## CdInGaSe<sub>4</sub> (I-4, no. 82)
AM05 results
theoretical energy band gap: 1.14 eV

## Mg2ZnO3 (P-3m1)
HSE06+D3(BJ)-ATM results
theoretical energy band gap: 4.94 eV

## rock-salt HfN (Fm-3m), (110) surface, 9.6 Å film
PBE results
theoretical energy band gap: 0.00 eV
measured: bulk HfN (Fm-3m): band gap = 0 eV (a metal, no gap)

## (010)-oriented Ga<sub>5</sub>P<sub>4</sub>As surface (Cm, no. 8), 5.9-Å-thick slab
PBE0@PBE results
theoretical energy band gap: 1.76 eV
measured: bulk Ga5P4As (alloy, F-43m): band gap = 2.2 eV (300 K)

## BN (P-6m2), sheet, 4 layers
r²SCAN+rVV10 results
theoretical energy band gap: 4.88 eV
measured: BN (P-6m2): optical gap = 5.83 eV (film, 1 layer, UV-vis absorption)

## Ta<sub>6</sub>In<sub>5</sub> (P6<sub>3</sub>/mmc, no. 194)
PBE results
theoretical energy band gap: 0.00 eV

## CdZnO2 (P3m1)
HSE06+D3(BJ) results
theoretical energy band gap: 1.47 eV

## (001)-oriented MgNb<sub>2</sub>O<sub>5</sub> surface (Cmcm, no. 63), 14.7-Å-thick slab
PBE results
theoretical energy band gap: 0.00 eV

## RbAlO<sub>2</sub> (rubidium aluminate) (Fd-3m, no. 227)
HSEsol results
theoretical energy band gap: 4.95 eV

## ZrTi3O8 (Pm)
PW91 results
theoretical energy band gap: 3.07 eV

## MgS (magnesium sulphide) (P6<sub>3</sub>mc, no. 186), (10-10)-oriented surface, 3.5-Å-thick slab
PBEsol results
theoretical energy band gap: 3.49 eV

## KO3Cl phase II (R3m), (11-20) surface, 11.4 Å film
HSE06@PBE results
theoretical energy band gap: 6.75 eV
measured: bulk KO3Cl (P21/m): band gap = 8.0 eV (reflection and photoemission yield spectra)